Calculated properties

2H-gallium(III) arsenide, pressurized to 2 GPa by GW (G0W0 from PBE) => theoretical smallest direct gap 1.079 eV; vs lab value: GaAs (F-43m) at ambient pressure: band gap 1.42 eV (300 K, bulk)
zinc-blende hafnium monocarbide (F-43m), uniaxial ε_[111] = +2.4%, ε⊥ = 0 by PBE0@PBE (remark: doubtful: the step to a band edge, which was taken from another method's bands, may not hold here) => theoretical band gap 1.57 eV
Fe2Co3Ni (P3m1), +1.5% equibiaxial strain in (11-20) by EAM (force field) => energy relative to the unstrained cell 4.284 meV/atom, mean in-plane stress, positive in tension 3.991 GPa
KLaTi2O6 (I-42m), +1.5% equibiaxial strain in (001) by hybrid DFT (HSE06) => theoretical smallest direct gap 3.364 eV
WNi2Al (Fm-3m) by DFT-PBEsol => density 10.87 g/cm³, mean distance to the nearest neighbour 2.535 Å, lattice constant a 5.854 Å, mean distance from the Ni site to its 8 nearest neighbours 2.535 Å
Cd4Hg2SSe5 (P3m1), +1.6% equibiaxial strain in (11-20) by HSE06+D3(BJ) (remark: doubtful: the step to a band edge, which was taken from another method's bands, may not hold here) => theoretical smallest direct gap 0.592 eV
SbGaAs2 (R3m) by HSEsol => theoretical band gap 0.00 eV
HfZr2SiO8 (P-4m2) by DFT-PBEsol => density 6.797 g/cm³, mean distance to the nearest neighbour 1.982 Å, lattice constant a 3.468 Å, lattice constant c 10.50 Å, mean distance from the Si site to its 4 nearest neighbours 1.908 Å
InSbNAs (P3m1) by DFT-PBEsol => shear modulus (Hill average) 20.41 GPa, Young's modulus (Hill average) 55.98 GPa, elastic constant C11 99.93 GPa, elastic constant C12 78.70 GPa, elastic constant C13 39.28 GPa, elastic constant C33 137.3 GPa
SMoO6 (P4212) by DFT-PBEsol => volume 13.4 Å³/atom; vs lab value: SMoO6 (C2/c): volume 14.02 Å³/atom (diffraction)
STO (P4/mbm), -0.8% equibiaxial strain in (110) by DFT-PBEsol => energy relative to the unstrained cell 2.059 meV/atom, mean in-plane stress, positive in tension -3.259 GPa
HfNb3O8 (P-42m) by DFT-PBEsol => volume 10.6 Å³/atom
hexagonal zinc(II) selenide, uniaxial ε_[0001] = +1%, ε⊥ = 0 by HSE06@PBE => theoretical band gap 2.35 eV; vs lab value: unstrained ZnSe (wurtzite, P63mc): band gap 2.8 eV (300 K, direct)
CsCl-type ScRu, pressurized to 4 GPa by DFT-PBE => density of states within about 0.2 eV of the Fermi level 0.914 states/eV per atom, mean Fermi velocity 5.175 10⁵ m/s
YNbN2S (P-6m2), ε_[0001] = +0.5%, uniaxial by DFT-PBEsol (remark: without LO-TO splitting) => highest zone-center phonon frequency 801 cm-1
SiSn (Cm), +3% shear, axes [100] and [010] by PET-OMAD-S (machine-learned potential) => energy relative to the unstrained cell 2.121 meV/atom, shear stress 0.829 GPa
Ag4BN2Cl (P4/mmm) by MACE-MPA-0 (machine-learned potential) => volume 16.4 Å³/atom
AgInSeS (I212121), with the lattice vectors of AgGaSeS by LAK => hole mass (harmonic mean over directions) 0.440 m_e
EuPd2Sn2 (P4/nmm), +1.5% biaxial strain in the (100) plane by DFT-PBEsol (remark: doubtful) => density of states within about 0.2 eV of the Fermi level 1.079 states/eV per atom, spin polarisation near the Fermi level 56.84 %
AlBN2 (Amm2) by hybrid DFT (HSE06) => theoretical band gap 3.47 eV
anatase titania by rev-vdW-DF2 => theoretical band gap 2.00 eV; vs lab value: band gap 3.2 eV (anatase, bulk)
gallium(III) oxide (R-3c), with the lattice vectors of Sc2O3 by hybrid DFT (HSE06) => theoretical band gap 2.32 eV; vs lab value: Ga2O3 (phase not stated): band gap 4.8 eV (native surface oxide on Ga)
HfZrN2 (P-6m2) by DFT-PBE => density of states within about 0.2 eV of the Fermi level 0.269 states/eV per atom, mean Fermi velocity 4.644 10⁵ m/s
CdZn3O4 (I-42m) by DFT (r2SCAN) (remark: doubtful) => lattice constant c 9.293 Å
arsenic selenide, sheet by DFT (r2SCAN) (remark: doubtful: it relaxed to a cell whose proportions differ from the given one's by over 8%) => ionization energy 5.75 eV
dinickel silicide (Fm-3m) by DFT-PBE (remark: doubtful: the cell's symmetry or starting geometry may have kept it from a lower structure) => density of states within about 0.2 eV of the Fermi level 0.715 states/eV per atom, mean Fermi velocity 4.393 10⁵ m/s
Zr2TaCo2Si3 (Cmc21), -0.8% biaxial strain in the (001) plane by DFT-PBEsol => lattice constant a 3.703 Å, lattice constant b 9.791 Å, lattice constant c 12.71 Å, density 8.154 g/cm³, mean distance to the nearest neighbour 2.399 Å, shortest distance from Zr to its first shell of neighbours 2.637 Å
scandium trifluoride (Pm-3m) by DFT (LDA) => theoretical smallest direct gap 6.843 eV
YIn4N5 (I4/mmm), with the lattice vectors of YSc4N5 by DFT (r2SCAN) (remark: doubtful) => lowest optical phonon at the zone centre (negative if imaginary) 92.89 cm⁻¹
WMoSe4 (P-6m2), +1.6% equibiaxial strain in (0001) by rev-vdW-DF2 => volume 21.1 Å³/atom
Ti4Si3Ge (P2/m) by DFT-PBEsol => lattice constant a 4.284 Å, lattice constant b 3.614 Å, lattice constant c 7.539 Å, density 4.966 g/cm³, mean distance to the nearest neighbour 2.599 Å, β of the conventional cell 93.84 °
Sn2ZrTiO6 (Pmm2) by MACE-MPA-0 (machine-learned potential) (remark: doubtful: it relaxed to a cell whose proportions differ from the given one's by over 8%) => volume 15.0 Å³/atom